Formula  Space group  Case  expt.  Functional  Calculated electronic band gap [eV]
CuInF4  C2/m, #12  (1 0 0)-oriented surface, 13.7 Å thin film  -  PBE+U+D3(BJ)  0.00
AlGaO3  R3c  -  AlGaO3 (alloy, R-3c): band gap 6.45 eV (film, XPS energy-loss onset)  B3LYP  6.13
ordered InTe0.5Se0.5  -  (110) film, roughly 9 Å in thickness, a {100} face of the cubic parent, outermost indium substituted with scandium  -  PBE  0.00
Al2NP  R3m, #160  -  -  HSE06  0.21
BiS2  C2/m, #12  (0 0 1)-oriented surface, 13.2 Å thin film  bulk BiS2 (C2/m): optical gap 1.1 eV (at an unstated temperature, by UV-Vis-NIR spectroscopy)  PBE0@PBE  2.42
α-Li2O  -  (1 1 0)-oriented surface, 13.1 Å thin film  bulk Li2O (Fm-3m): band gap 8.0 eV (single crystal)  HSE06@PBE  4.86
ordered AlP0.4As0.6  R3m, #160  (11-20)-oriented surface, 4.0 Å thin film  -  PBE  2.07
Ti3Nb3Bi2  R32, #155  -  -  r2SCAN  0.00